Calculated properties

Compound  Symmetry  Functional  Remark  Result  measured
inverse spinel ferrous orthotitanate  Imma  DFT (PBEsol)  -  volume per atom 10.3 Å³/atom  Fe2TiO4 (Fd-3m): volume 11.14 Å³/atom (diffraction)
Cs  Im-3m  HSE06+D3  -  C<sub>33</sub> 2.7 GPa; C<sub>44</sub> 1.7 GPa; C<sub>66</sub> 1.7 GPa  C44 1.48 GPa (bcc, single crystal, 78 K)
AuCu3-type LaPd<sub>3</sub>  -  PBE0  -  lattice parameter a 4.203 Å  a = 4.233 Å (ordered Cu3Au type)
scheelite-type BaMoO4  I41/a  optB88-vdW  -  volume per atom 16.8 Å³/atom  volume 16.67 Å³/atom (298 K, diffraction)
CsO<sub>6</sub>ScSe<sub>2</sub>  Pnma  rev-vdW-DF2  -  ΔH<sub>f</sub> -1.86 eV/atom  -
CoSc<sub>2</sub>  I4/mcm  BEEF-vdW  -  lattice parameter a 6.303 Å; c-axis length 5.637 Å  a = 6.374, c = 5.616 Å (CuAl2 type)
Cu3N  Pm-3m  LAK  -  volume per atom 14.4 Å³/atom  volume 13.87 Å³/atom (diffraction)
beryllonite (sodium beryllium phosphate)  -  r²SCAN+rVV10  -  static dielectric constant 6.2  -
C15 Fe<sub>2</sub>Y  -  PBE+D3  -  total magnetic moment per atom 0.98 μB per atom  saturation moment per atom 0.967 μB (cubic, magnetization)
TlBiS2  R-3m  DFT (r2SCAN)  -  volume per atom 27.3 Å³/atom  volume 26.59 Å³/atom (295 K, diffraction)
TiRh  P4/mmm  vdW-DF2  -  spin magnetic moment of Ti 0.00 Bohr magnetons  -
yttrium nickel borocarbide (YNi<sub>2</sub>B<sub>2</sub>C)  I4/mmm  revPBE+D3  -  bulk elastic modulus 196 GPa  bulk modulus 201.6 GPa (single crystal, 77 K, from ultrasonic single-crystal elastic constants)
AlB2-type titanium diboride  P6/mmm  DFT (r2SCAN)  -  C<sub>66</sub> 304 GPa  C66 302.7 GPa (resonant ultrasound spectroscopy)
terbium tetraboride (TbB<sub>4</sub>)  P4/mbm  vdW-DF-cx  -  aggregate shear modulus 147 GPa; E<sub>iso</sub> 349 GPa; Poisson's ratio of a randomly oriented polycrystal 0.184; C<sub>11</sub> 450 GPa; C<sub>12</sub> 81.5 GPa; C<sub>13</sub> 38.2 GPa  -
chromium trichloride (CrCl<sub>3</sub>)  C2/m  optB88-vdW  -  spin magnetic moment of Cr 2.67 Bohr magnetons  CrCl3 (R-3): ordered moment 2.86 μB (single crystal, for Cr, 5.5 K, single-crystal neutron diffraction)
chromium(III) oxide chloride (CrOCl)  Pmmn  hybrid DFT (HSE06)  -  spin magnetic moment of Cr 2.48 Bohr magnetons  -
CdCsSe<sub>3</sub>Tb  Cmcm  SCAN  -  ΔH<sub>f</sub> -1.56 eV/atom  -
copper iron diselenide (CuFeSe<sub>2</sub>)  P-42m  rVV10  -  volume per atom 21.2 Å³/atom  CuFeSe2 (P-42c): volume 21.12 Å³/atom (diffraction)
greenockite (cadmium(II) sulfide)  -  optB88-vdW  -  ΔH<sub>f</sub> -0.68 eV/atom  formation enthalpy -144 kJ/mol, or -0.746 eV/atom (298 K)
L12-ordered CrPt<sub>3</sub>  -  OFR2  -  volume per atom 14.5 Å³/atom  volume 14.52 Å³/atom (diffraction)
AsS<sub>2</sub>Tl  P2<sub>1</sub>/c  optB88-vdW  -  volume per atom 26.7 Å³/atom  volume 25.86 Å³/atom (diffraction)
caesium hexafluorohafnate (Cs<sub>2</sub>HfF<sub>6</sub>)  P-3m1  DFT (LDA)  -  highest zone-center phonon frequency with LO-TO splitting 591 cm⁻¹  -
magnesium thioindate (MgIn<sub>2</sub>S<sub>4</sub>)  Imma  DFT (PBEsol)  -  ΔH<sub>f</sub> -0.85 eV/atom  -
B<sub>10</sub>Ba<sub>2</sub>O<sub>17</sub>  P-1  B3LYP  it relaxed far from the starting structure  volume per atom 11.3 Å³/atom  volume 10.64 Å³/atom (296 K, diffraction)